Computed values

Compound & Symmetry & System & Theory & Cell volume per atom [A^3/atom] & lab value \\
\hline
BaCdGa3 & I-4m2 & - & PET-MAD-S 1.6 (machine-learned potential) & 24 & - \\
KTlSeS & Ima2 & under uniaxial strain of +1.5% in the [010] direction & GGA-PBEsol & 27 & - \\
LuCuSi & P6$_3$mc & under biaxial strain of +3% in the (0001) plane & r2SCAN+SOC & 17 & unstrained LuCuSi (P63/mmc): volume = 17.33 Å³/atom (diffraction) \\
Pt$_2$Pd$_2$In & Immm & - & HSE06 & 16 & - \\
Ge$_3$SeTe$_2$ & P3m1 & under biaxial strain of -1.2% in the (0001) plane & HSE06 & 26 & - \\
CsLaSTe & R3m & - & WC & 36 & - \\
Cd$_2$SSe & I4$_1$/amd & under biaxial strain of +1.5% in the (001) plane & r²SCAN & 22 & - \\
Zr$_4$RuCu & Cmmm & under biaxial strain of -1% in the (100) plane & HISS & 19 & - \\
ScZrSnC & P-6m2 & - & BEEF-vdW & 18 & - \\
Mg$_2$CdSc$_6$In$_3$ & C2/m & under biaxial strain of -1.2% in the (100) plane & PET-MAD-S 1.6 (machine-learned potential) & 22 & - \\
CaWO$_4$ (calcium tungstate) & I4$_1$/a & under uniaxial strain of +2% in the [001] direction & HSE06 & 13 & unstrained CaWO4 (I41/a): volume = 13.03 Å³/atom (diffraction) \\
Ga$_3$Al$_2$P$_2$Sb$_3$ & R3m & under biaxial strain of +1% in the (0001) plane & HISS & 25 & - \\
GaAlB$_2$N$_4$ & R3m & under biaxial strain of -0.5% in the (0001) plane & LAK & 8 & - \\
RuPdP & F$\bar{4}$3m & - & LDA & 14 & - \\
SrRuO$_3$ (SRO) & I4/mcm & under uniaxial strain of -2% in the [001] direction & MACE-MPA-0 (machine-learned potential) & 13 & unstrained SrRuO3 (Pnma): volume = 12.08 Å³/atom (diffraction) \\
RaO (radium oxide) & P6$_3$/mmc & - & GGA-PBEsol & 22 & - \\